Simulation summary

With PW91, we obtain for Cu in Fm-3m a DOS within ~0.2 eV of EF of 0.295 states/eV per atom and a ⟨vF⟩ of 11.00 10⁵ m/s. With LDA, we obtain for a 2D sheet of VSe2 a mean NN distance of 2.436 Å, a thickness d from the bottommost to the topmost atom of 3.145 Å, a cell length a of 3.223 Å and a mean bond length between the Se site and its 3 nearest neighbours of 2.436 Å. Calculations on NiCo4Fe in P3m1 with EAM (force field) yield a second-order elastic constant C44 of 54.50 GPa, a ν (Hill average) of 0.344, a vL (polycrystal) of 5.341 km/s, a speed of sound (shear waves, polycrystal) of 2.607 km/s and an elastic Debye temperature θD of 390.2 K. With GGA-PBE, we obtain for GaBP2 in R3m (+1.6% (0001) biaxial strain, out-of-plane dimension fixed) (remark: without LO-TO splitting) a top zone-centre optical mode of 703 1/cm. With SevenNet-0 (machine-learned potential), we obtain for MoWSi4 in P2 (ε_biax = -0.8% in the (010) plane) a mean atomic volume of 14 Å^3/atom. Calculations on GeSi9 in I-4 (-2.4% biaxial strain in the (001) plane, other dimensions held) with GFN1-xTB (tight binding) yield a theoretical lowest direct band-gap energy E_dir of 0.725 eV. Calculations on w-AlN (ε_biax = +1.6% in the (10-10) plane) with MEAM (force field) yield a strain energy per atom of 4.887 meV per atom and an avg. in-plane stress (+ = tension) of 4.551 GPa. With GGA-PBE, we obtain for a 2D sheet of PtSnTe4 an electron work function of 4.7 eV. Calculations on ZnCdTe2 in Cm (ε_biax = +1.5% in the (001) plane) with HSE06@PBE yield a theoretical band gap of 1.6 eV. Calculations on ZnAu4 in R-3m (ε_biax = +1.2% in the (0001) plane) with GGA-PBE yield an out-of-plane strain normal to (0001) of -1.508 %. With GGA-PBEsol, we obtain for CdMgF4 in Cmmm (ε_biax = -1.5% in the (010) plane) (remark: without LO-TO splitting) a top zone-centre optical mode of 509 1/cm. With CHGNet 0.3.0 (machine-learned potential), we obtain for high quartz (SiO2) (remark: without LO-TO splitting) a top zone-centre optical mode of 1136 1/cm. In experiments on SiO2 (rutile (stishovite), P42/mnm), the highest zone-centre phonon is 967 cm⁻¹ (Raman scattering). With GGA-PBEsol, we obtain for zinc-blende InAs in F-43m (at 4 GPa) a theoretical band gap of 0.0 eV. Measurements on InAs (cubic, F-43m) at ambient pressure find a band gap of 0.36 eV (300 K). Calculations on BiInK2I6 in Fm-3m (at 4.5 gigapascals) with AM05 yield a mean atomic volume of 40 Å^3/atom. Calculations on MnCsI3 in P63/mmc (ε_biax = +3% in the (0001) plane) with GGA-PBE yield a net spin moment of 0.0 Bohr magnetons per atom. With GGA-PBE, we obtain for GeSiO4 in Cmmm (-0.5% biaxial strain in the (100) plane) a lowest zone-centre optic mode frequency (negative when imaginary) of 182.5 1/cm and a mean electronic dielectric constant ε∞ of 3.906. Calculations on BaI2 in P-62m with PET-OMAD-S (machine-learned potential) yield a second-order elastic constant C44 of 12.34 GPa. With GGA-PBE, we obtain for CdPbSeTe in Amm2 (at 2 gigapascals) a mean atomic volume of 29 Å^3/atom. Calculations on MnNi in R-3m (ε_biax = -1.5% in the (0001) plane) with LDA yield an out-of-plane strain normal to (0001) of 0.820 %. Calculations on AlTa3C2 MAX phase (ε_biax = -2.25% in the (0001) plane) with GGA-PBE yield an out-of-plane strain normal to (0001) of 1.445 %. Calculations on HCrO2 in Pm (uniaxially strained by +2.4% along [001], zero transverse strain) with GGA-PBEsol yield a net spin moment of 0.0 Bohr magnetons per atom. With GGA-PBE, we obtain for Li4In2GaAs in R-3m (+1.6% uniaxial strain along [11-20]) a DOS within ~0.2 eV of EF of 0.306 states/eV per atom, a strain energy per atom of 0.559 meV per atom and a uniaxial stress (tension positive) of 0.495 GPa. Calculations on L12 Au3Pd in Pm-3m with AM05 yield a second-order elastic constant C44 of 48.48 GPa, a ν (Hill average) of 0.412, a vL (polycrystal) of 3.563 km/s, a speed of sound (shear waves, polycrystal) of 1.378 km/s and an elastic Debye temperature θD of 183.7 K. With GGA-PBE, we obtain for orthorhombic NiGe (+2% (001) biaxial strain, out-of-plane dimension fixed) a mean NN distance of 2.378 Å, a distance from nickel to the closest atom in its first coordination shell of 2.378 Å and a maximum first-shell Ni–neighbour separation r_max of 2.856 Å.